DFT results

According to PBEsol, MgLa$_2$FeO$_6$ in R$\bar{3}$ has a magnetization M of 0.2 μB/atom.
According to HSE12s, Mg2GdPd in I4/mmm has a magnetization M of 0.0 μB/atom.
At the SCAN+rVV10 level, MnCu5As in P4/mmm (at 20 GPa) shows a magnetization M of 0.6 μB/atom.
According to WC, Y4Co3Zn in Pmm2 has a magnetization M of 0.1 μB/atom.
At the B1WC level, SrVO$_3$ in P2$_1$/m shows a magnetization M of 0.2 μB/atom.
At the PBEsol level, Ca$_2$VO$_3$ in Immm shows a magnetization M of 0.0 μB/atom.
At the MVS level, Sr$_2$VGeO$_6$ in Fm$\bar{3}$m shows a magnetization M of 0.1 μB/atom.
At the PBEsol+SOC level, VMnCoNi in Pmmm (remark: doubtful) shows a magnetization M of 0.4 μB/atom.
At the vdW-DF2 level, LaV$_2$O$_6$ in C2/m (-1.5% (010) biaxial strain) shows a magnetization M of 0.1 μB/atom.
According to PBEsol, MnHgTe2 in R-3m (spins parallel) has a magnetization M of 0.8 μB/atom.
At the r2SCAN level, ordered Sc$_2$Ta$_{0.5}$Nb$_{0.5}$Co$_3$ in I4/mmm shows a magnetization M of 0.4 μB/atom.
At the BEEF-vdW level, IrCo$_2$Ni$_2$ in P4/n shows a magnetization M of 1.1 μB/atom.
At the r2SCAN level, HfNi7 in P-6m2 (+3.6% shear strain between [1-100] and [0001]) shows a magnetization M of 0.3 μB/atom.
At the rMS-RPBEl level, NpMn$_2$Si$_2$ in P4/mmm (remark: doubtful) shows a magnetization M of 0.1 μB/atom.
According to vdW-DF2, γ′-Ni3Al in Pm-3m (-1.6% uniaxial strain along [111]) has a magnetization M of 0.2 μB/atom. Measurements on unstrained Ni3Al (L12, Pm-3m) find a saturation moment per atom of 0.0575 μB.
According to PBEsol, Ba2RuPbS6 in P4/mmm (at 1 GPa) has a magnetization M of 0.3 μB/atom.
According to LDA, PuGa in Cmmm has a magnetization M of 2.5 μB/atom.
At the PBEsol level, Ni$_4$Au$_2$Ag$_3$ in C2/m shows a magnetization M of 0.1 μB/atom.
At the LDA level, ordered MnClBr$_{0.5}$I$_{0.5}$ in Cm (parallel spin alignment) shows a magnetization M of 1.7 μB/atom.
At the LDA level, LaMn$_2$In$_2$B in P4/mmm (using the LaRu$_2$In$_2$B cell parameters) shows a magnetization M of 0.6 μB/atom.
According to PBEsol, MnCu$_{14}$Al in P4/mmm has a magnetization M of 0.3 μB/atom.
According to HSE06, Fe$_2$WCSn in P4/mmm (using the Fe$_2$CrCSn cell parameters) has a magnetization M of 0.8 μB/atom.
At the TASK level, Na2MnSnSe4 in I-4 (+2.4% uniaxial strain along [001]) shows a magnetization M of 0.0 μB/atom.
At the LDA level, Co$_4$Ga in I4/m (under biaxial strain of -3.6% in the (001) plane, other dimensions fixed) shows a magnetization M of 0.8 μB/atom.
According to AM05+U, EuC$_2$ (europium dicarbide) in C2/c has a magnetization M of 2.3 μB/atom. When EuC2 (I4/mmm) is measured, the saturation moment per atom is 2.333 μB (magnetization).
At the PBEsol+SOC level, NaNdO$_2$ in R$\bar{3}$m shows a magnetization M of 0.7 μB/atom.
At the PBEsol+SOC level, Mg2Sc2Mn in I4/mmm shows a magnetization M of 0.2 μB/atom.
At the PBEsol level, HgMn$_3$S$_2$Te$_2$ in Cm (using the HgZn$_3$S$_2$Te$_2$ cell parameters) shows a magnetization M of 1.8 μB/atom.
At the HISS level, ordered VSnS$_{3.5}$Se$_{0.5}$ in P3m1 (under 1 GPa pressure) shows a magnetization M of 0.2 μB/atom.
At the HSE06 level, rock salt cobalt(II) oxide in Fm$\bar{3}$m (under biaxial strain of +1.6% in the (110) plane, other dimensions fixed) (remark: not the ground state) shows a magnetization M of 1.5 μB/atom.
At the r2SCAN level, CoPt$_3$Ni$_4$ in C2/m shows a magnetization M of 0.8 μB/atom.
According to HSE06, dicesium uranium hexabromide (Cs₂UBr₆) in Fm3̄m, no. 225 has a magnetization M of 0.2 μB/atom.